According to PBE, ordered MoGe₀.₅Si₁.₅ in Aem2 has a calculated E_gap of 0.00 eV.
According to HSE06, Cu1 Mg1 P1 in Pnma (+1.5% [100]/[001] shear strain) has a calculated E_gap of 0.52 eV.
At the AM05 level, Hf2 S4 Se2 Ti1 in P3̄m1 (remark: doubtful: the gap is so narrow that the bands may be crossed or inverted) shows a calculated E_gap of 0.06 eV.
According to PBEsol, Cs1 La1 Si4 in Pmmm has a calculated E_gap of 0.00 eV.
At the MS2 level, B2 Cr5 Si1 in I4/mcm (keeping the V₅B₂Si lattice) shows a calculated E_gap of 0.00 eV.
According to PBEsol, GaAl3PAs3 in R3m (-2% biaxial strain in the (0001) plane) has a calculated E_gap of 1.09 eV.
At the HSE06 level, an isolated sheet of Ga1 S1 Se1 Tl1 shows a calculated E_gap of 1.16 eV.
As measured, unstrained CaF2 (Fm-3m) has a band gap of 12.1 eV (bulk). At the GW (G₀W₀@PBE) level, CaF2 in Fm-3m (+1% uniaxial strain along [001]) shows a calculated E_gap of 10.35 eV.
At the r2SCAN level, La1 O6 Sc2 Y1 in P4/mmm shows a calculated E_gap of 3.03 eV.
According to PBEsol, Nb3 O9 Pb2 Sn1 in P3̄m1 ((0001) plane strained biaxially by +1.6%) has a calculated E_gap of 0.00 eV.
At the r2SCAN level, Ag2 In4 Sn1 in I4mm ((100) plane strained biaxially by +2.4%, remaining dimensions unchanged) shows a calculated E_gap of 0.00 eV.
As measured, In0.5Ga0.5N (alloy, wurtzite, P63mc) has a band gap of 1.75 eV (film, 295 K, optical absorption). According to SCAN, ordered In₀.₅Ga₀.₅N in Cm ((010) plane strained biaxially by -1.2%) has a calculated E_gap of 0.91 eV.
At the LDA level, ordered Ge₀.₄Si₀.₆ in Cm ((010) plane strained biaxially by -3%, remaining dimensions unchanged) (remark: doubtful: the gap is so narrow that the bands may be crossed or inverted) shows a calculated E_gap of 0.04 eV.
According to LDA, F2 Hg1 in P4₂/mnm (remark: doubtful: it relaxed to a cell whose proportions differ from the given one's by over 8%) has a calculated E_gap of 0.46 eV.
According to HSEsol, ordered Mg₀.₅Zn₀.₅SnO₂ in P4/nmm (3 GPa) has a calculated E_gap of 1.71 eV.
At the PW91 level, ordered Li₀.₈Na₀.₂F in I4/mmm (+3.38% [001]/[100] shear strain) shows a calculated E_gap of 7.97 eV.